Calculated properties

Formula; Symmetry; Case; expt.; Method; Result
InAu2SnBi; C2/m; (001) surface, 8.1 Å film; -; PBEsol; density of states N(E) averaged over approximately E_F ± 0.2 eV 0.330 states/eV per atom
YCo3O6; C2/m, no. 12; -; -; r2SCAN; "lattice parameter along the a axis 4.880 Å; lattice parameter b 8.450 Å; length of lattice vector c 5.454 Å"
CuTi2Te4; I41/amd, no. 141; In at the Cu position, on 1 of 4 sublattice sites; -; PBEsol; "density of states N(E) averaged over approximately E_F ± 0.4 eV 0.702 states/eV per atom; degree of spin polarisation around E_F 33.77 %; total spin magnetic moment of the cell 4.059 μ_B; max. atomic spin moment m_s 0.485 μ_B"
wolframite-type magnesium wolframate; -; Mo at the Mg position, on 1 of 4 sublattice sites; undoped MgWO4 (P2/c): band gap = 4.95 eV (77 K, excitation threshold of thermally stimulated luminescence); HISS; "computed maximum gap around the Fermi energy 2.130 eV; computed electronic gap between occupied and empty levels 1.647 eV; total spin magnetic moment of the cell 4 μ_B"